DFT results

Co2NiSi6 in P-3m1, (11-20) surface plane, 7.5 Å thick film | PBEsol | near-Fermi-level density of states (DOS, window half-width ≈ 0.2 eV) 0.525 states/eV per atom
Rb2SbCl6, (111) film, about 12 Å thick, with Na for the outermost Rb | PBEsol | near-Fermi-level density of states (DOS, window half-width ≈ 0.2 eV) 0.370 states/eV per atom
RuIr5 in C2/m | LDA | near-Fermi-level density of states (DOS, window half-width ≈ 0.2 eV) 0.828 states/eV per atom
PtCuSn2 in Pnnm | PBE | near-Fermi-level density of states (DOS, window half-width ≈ 0.2 eV) 0.382 states/eV per atom
δ1-molybdenum mononitride, (11-20) surface plane, 8.5 Å thick film | LDA | near-Fermi-level density of states (DOS, window half-width ≈ 0.2 eV) 0.618 states/eV per atom
CoNiGeSi in P2_1, (001) surface plane, 9.0 Å thick film | PBE | near-Fermi-level density of states (DOS, window half-width ≈ 0.2 eV) 0.654 states/eV per atom
AgAl in R-3m | PW91 | near-Fermi-level density of states (DOS, window half-width ≈ 0.2 eV) 0.291 states/eV per atom
Ta2PdS6 in C2/m | vdW-DF-cx | near-Fermi-level density of states (DOS, window half-width ≈ 0.2 eV) 0.144 states/eV per atom
TaN in P-62m, (10-10) surface, 15.1 Å film | r2SCAN | near-Fermi-level density of states (DOS, window half-width ≈ 0.2 eV) 0.301 states/eV per atom
GeSiCSn in P3m1 | PBE | near-Fermi-level density of states (DOS, window half-width ≈ 0.2 eV) 0.048 states/eV per atom
Co3Ge2 in P-6m2, (11-20) surface plane, 3.9 Å thick film | PBEsol | near-Fermi-level density of states (DOS, window half-width ≈ 0.2 eV) 1.233 states/eV per atom | spin polarization around the Fermi energy -45.34 % | largest local spin magnetic moment μ_spin 1.019 μ_B
IrPd2NiGe2 in P-4m2 | r²SCAN+rVV10 | near-Fermi-level density of states (DOS, window half-width ≈ 0.2 eV) 0.337 states/eV per atom
AlB2-type VB2 in P6/mmm, (11-20) surface, 6.0 Å film | MS2 | near-Fermi-level density of states (DOS, window half-width ≈ 0.2 eV) 0.346 states/eV per atom
L10 NiFe | PBE | near-Fermi-level density of states (DOS, window half-width ≈ 0.2 eV) 0.614 states/eV per atom | mean magnitude of the group velocity on the Fermi surface 4.588 10⁵ m/s | spin polarization around the Fermi energy -31.93 % | largest local spin magnetic moment μ_spin 2.544 μ_B [expt.: NiFe (alloy, Fm-3m): ordered moment = 2.6 μB (for Fe, neutron diffuse scattering)]
CaBi2 in Cmcm, (001) surface, 11.3 Å film | PBEsol | near-Fermi-level density of states (DOS, window half-width ≈ 0.2 eV) 0.614 states/eV per atom
MoGeSi in I4mm, (110) surface plane, 11.5 Å thick film | PBE | near-Fermi-level density of states (DOS, window half-width ≈ 0.2 eV) 0.523 states/eV per atom